r2SCAN+rVV10 gives C12H10CoKN10 [C2/c, monoclinic] a ΔE_hull of 200 meV per atom, a crystal binding energy relative to isolated atoms of 5.00 eV per atom and a crystal density of 1.64 g cm⁻³.
r2SCAN+rVV10 gives Cs2SnS3 [C2/m] a hole effective mass along b of 1.2 m_e, a hole effective mass at 9 degrees from the crystallographic c direction of 4.5 m_e and a hole effective mass at 9° from the normal to the bc plane of 7.1 m_e.
hybrid DFT (HSE06) gives silver(II) fluoride (AgF2) [Cmce, orthorhombic] a calculated band-gap energy of 2.6 eV. Measurements on AgF2 (alpha-AgF2, Pbca) find a band gap of 2.2 eV (ceramic, spectroscopic ellipsometry).
r2SCAN+rVV10 gives the rubidium bismuth arsenide Rb3Bi2As [C2/c, monoclinic] an electric field gradient Vzz at Bi of -96.6 ×10²¹ V/m², a ηQ(Bi) of 0.73, a Bi NQCC (absolute value) of 986 MHz, a highest Bi NQR frequency of 157 MHz, an electric field gradient Vzz at As of -24.6 ×10²¹ V/m² and a ηQ(As) of 0.75.
hybrid DFT (HSE06) gives BaSnI4 [C2/m] a calculated band-gap energy of 2.8 eV.
DFT (r2SCAN) gives the ruthenium titanium germanide Ru2TiGe [P4/mmm, tetragonal] a plasma frequency of 1.25 eV, a vF,rms of 4.33 ×10⁵ m/s, a product of resistivity and mean free path of 152 ×10⁻¹⁶ Ω m², a ħω_p,min of 1.15 eV, a highest plasma frequency ωp in any direction of 1.30 eV and a ρ × λ (best axis) of 149 ×10⁻¹⁶ Ω m².
DFT (r2SCAN) gives HgRh2Se4 [Fd-3m] an electric field gradient Vzz at Hg of 0.00 ×10²¹ V/m², an electric field gradient Vzz at Rh of -2.77 ×10²¹ V/m², a ηQ(Rh) of 0.00, an electric field gradient Vzz at Se of 7.20 ×10²¹ V/m² and a ηQ(Se) of 0.00.
DFT (r2SCAN) predicts that the actinium gold germanide AcAuGe [P6_3/mmc, hexagonal] has a shortest Au–Ge bond length of 2.63 angstrom and a shortest Ac–Au bond length of 3.41 angstrom.
r2SCAN+rVV10 gives the lanthanum yttrium telluride La4YTe5 [I4/mmm, tetragonal] a bandgap calculated with spin–orbit coupling (SOC) of 0.00 eV.
hybrid DFT (HSE06) gives scheelite-type sodium perrhenate a calculated band-gap energy of 5.1 eV.
DFT (r2SCAN) predicts that intermetallic Au2PdAl [Fmmm, orthorhombic] has an average partial charge on gold by Bader partitioning of -0.71 e, an average partial charge on palladium by Bader partitioning of -0.54 e and an average partial charge on aluminum by Bader partitioning of 1.95 e.
DFT (r2SCAN) predicts that the barium lanthanum oxide Ba3La4O9 [R3, rhombohedral] has an average partial charge on barium by Bader partitioning of 1.53 e, an average partial charge on lanthanum by Bader partitioning of 2.05 e and an average partial charge on oxygen by Bader partitioning of -1.42 e.
r2SCAN+U+rVV10 predicts that the cesium iron oxide Cs5FeO4 [P2_1/c, monoclinic] has an average partial charge on cesium by Bader partitioning of 0.77 e, an average partial charge on iron by Bader partitioning of 1.66 e and an average partial charge on oxygen by Bader partitioning of -1.38 e.
DFT (r2SCAN) gives intermetallic UGa3 [Pm-3m, cubic] (remark: metallic, and in good metals electrons carry most of the heat) a bulk/shear modulus ratio of 1.44, a speed of longitudinal sound waves of 4.30 km/s, a speed of sound (transverse waves) of 2.58 km/s, an average sound speed v_avg of 2.86 km/s, a characteristic Debye temperature Θ of 317 K and a κ_min of 0.73 W/(m·K). Experiment gives UGa3 (Pm-3m) a Debye temperature of 288 K (Cu3Au type, calorimetric, at 0 K, compacted powder).
DFT (r2SCAN) predicts that CaSi(PO4)2 [C2/m, monoclinic] has a C44 of 79.3 GPa, a C55 of 61.6 GPa, a C66 of 90.3 GPa, a C15 of -26.0 GPa, a C25 of -25.4 GPa and a C35 of -13.9 GPa.
DFT (r2SCAN) gives intermetallic CaYAuGa [P4mm, tetragonal] an average volume per atom of 24 Å3/atom.
DFT (r2SCAN) predicts that intermetallic LaAu3Ga4 [P4/mmm, tetragonal] (remark: metallic, and in good metals electrons carry most of the heat) has a bulk/shear modulus ratio of 4.11, a speed of longitudinal sound waves of 3.50 km/s, a speed of sound (transverse waves) of 1.50 km/s, an average sound speed v_avg of 1.70 km/s, a characteristic Debye temperature Θ of 185 K and a κ_min of 0.49 W/(m·K).
DFT (r2SCAN) gives GaZr4N2S [P-6m2] a worst-axis ρ0λ of 47.0 ×10⁻¹⁶ Ω m².
DFT (r2SCAN) gives the calcium gallium aluminum oxide Ca2GaAlO5 [Cmc2_1, orthorhombic] a conduction-band effective mass along a of 0.33 m_e, an electron effective mass along [010] of 0.43 m_e and an electron effective mass along c of 0.46 m_e.
r2SCAN+rVV10 gives In5Se5Br [Pmn2_1, orthorhombic] a bulk modulus K of 36 GPa.
DFT (r2SCAN) predicts that the calcium palladium silver germanide Ca2Pd3AgGe4 [P-4m2, tetragonal] has an E_f of -0.6 eV per atom.
DFT (r2SCAN) predicts that intermetallic Ba3SrAu [Cm, monoclinic] has a C46 of -0.4 GPa.
r2SCAN+rVV10 shifted to the HSE06 gap predicts that Sr7Br2Cl12 [P-6, hexagonal] has an ordinary refractive index at 589 nm of 1.82 and an index of refraction along c at a wavelength of 589 nm of 1.81.
r2SCAN+rVV10 shifted to the HSE06 gap predicts that C16H18 [C2/c, monoclinic] has a zero-frequency electronic refractive index of 1.78, an ε∞ of 3.17, a n at 589 nm of 1.82, a birefringence Δn at long wavelengths of 0.234, a birefringence value (Δn) at λ = 589 nm of 0.265 and an Abbe no. of 24.
DFT (r2SCAN) gives intermetallic Ta2MnFe [P4/mmm, tetragonal] a d ln μ/d ln V of the magnetic moment μ of 2.41 and a bulk modulus B of 234 GPa.
DFT (r2SCAN) gives intermetallic Zr3Pd2In [P4/mmm, tetragonal] a calculated band-gap energy of 0.0 eV.
DFT (r2SCAN) predicts that L10 iron platinum [P4/mmm, tetragonal] has a DOS at the Fermi level of 0.62 per eV per atom.
DFT (r2SCAN) gives ZnGaAl [C2/m] an average Bader volume of Zn of 16.7 Å^3, an average Bader volume of Ga of 19.2 Å^3 and an average Bader volume of Al of 13.0 Å^3.
r2SCAN shifted to the HSE06 gap predicts that the sodium palladium rhodium oxide Na3PdRh3O8 [R-3m, rhombohedral] has an ordinary refractive index at 589 nm of 3.11 and an index of refraction along c at a wavelength of 589 nm of 2.38.
DFT (r2SCAN) gives intermetallic CaLaGa2 [P4/mmm, tetragonal] a hyperbolic bandwidth of 0.00 eV and an average interband ε₂ between 800 and 2500 nm of 28.
DFT (r2SCAN) predicts that UIr2Ge2 [P4/nmm] has an average Bader volume of U of 20.4 Å^3, an average Bader volume of Ir of 21.0 Å^3 and an average Bader volume of Ge of 13.7 Å^3.
DFT (r2SCAN) predicts that Am2Zr7O16 [R-3] has a magnitude of ms(Am) with SOC of 5.93 μB and a total spin magnetic moment with spin-orbit coupling of 13.70 μB per formula unit.